Calculated properties

crystal & symmetry & case & functional & remark & top zone-centre optical mode [cm^-1] & observed \\
\hline
HfTi$_2$NbN$_4$ & No. 187 & - & PET-OMAD-S (machine-learned potential) & without LO-TO splitting & 688 & - \\
AlAs & - & +4.5% uniaxial strain along [001] & DFT (LDA) & without LO-TO splitting & 357 & unstrained AlAs (zinc blende, F-43m): highest zone-centre phonon 363 cm⁻¹ (Raman) \\
CsZnCl$_3$ & No. 221 & - & PBEsol+D3 & without LO-TO splitting & 209 & - \\
InVNAs & No. 156 & - & DFT-PBEsol & doubtful; without LO-TO splitting & 532 & - \\